DFT results

Compound	Symmetry	System	Functional	Remark	Result	measured
ZnH2O2	P-3m1	-	GLLB-SC	doubtful	hole effective mass (harmonic mean over directions) 1.295 m_e	-
NaI	Fm-3m	-	r2SCAN	-	hole effective mass (harmonic mean over directions) 0.830 m_e	-
zinc-blende GaP	F4̄3m	-0.5% isotropic strain within the (001) plane	LDA	-	hole effective mass (harmonic mean over directions) 0.200 m_e; E_strain 0.453 meV/atom; average in-plane stress (tensile positive) -0.744 GPa	unstrained GaP (F-43m): hole mass 0.6 m_e (weighted average)
wurtzite ZnS	P63mc	-1% biaxial strain in the (0001) plane	r2SCAN	-	hole effective mass (harmonic mean over directions) 0.478 m_e; E_strain 2.174 meV/atom; average in-plane stress (tensile positive) -1.696 GPa	unstrained ZnS (P63mc): hole mass 0.49 m_e (in the basal plane, top)
cubic ZnTe	-	-1.5% isotropic strain within the (110) plane	RPBE	-	hole effective mass (harmonic mean over directions) 0.223 m_e	unstrained ZnTe (F-43m): hole mass 0.6 m_e (300 K)
Zn₂HgSSe₂	I4̄m2	-	mBJ	-	hole effective mass (harmonic mean over directions) 0.391 m_e	-
ZrSiC₂	R3m	-	mBJ	-	hole effective mass (harmonic mean over directions) 0.778 m_e	-
chalcopyrite CdGeP2	I-42d	-	PBE	-	hole effective mass (harmonic mean over directions) 0.157 m_e	-
w-AlN	-	-	LDA	-	hole effective mass (harmonic mean over directions) 0.682 m_e; Hill-averaged shear modulus G_H 123.8 GPa; Hill-averaged Young's modulus 310.7 GPa; single-crystal elastic constant C11 396.2 GPa; single-crystal elastic constant C12 144.5 GPa; single-crystal elastic constant C13 112.8 GPa	shear modulus 131 GPa (ceramic, average over several tests, plate impact tests), Young's modulus 310 GPa (ceramic, 99.8% purity), C11 410 GPa (wurtzite, 300 K), C12 149 GPa (wurtzite, 298 K), C13 101 GPa (wurtzite)
cubic BAs	F4̄3m	+1.5% isotropic strain within the (001) plane	GFN1-xTB (tight binding)	-	hole effective mass (harmonic mean over directions) 0.196 m_e; E_strain 5.762 meV/atom; average in-plane stress (tensile positive) 4.585 GPa	-
cubic antiperovskite Ca₃NSb	-	+0.8% strain applied along the [001] axis	PBEsol	-	hole effective mass (harmonic mean over directions) 0.144 m_e; Hill-averaged shear modulus G_H 52.70 GPa; Hill-averaged Young's modulus 122.8 GPa; E_strain 0.543 meV/atom; uniaxial stress (tension positive) 0.980 GPa	-
Mg₂STe	P4̄m2	-	r2SCAN+rVV10	-	hole effective mass (harmonic mean over directions) 0.603 m_e	-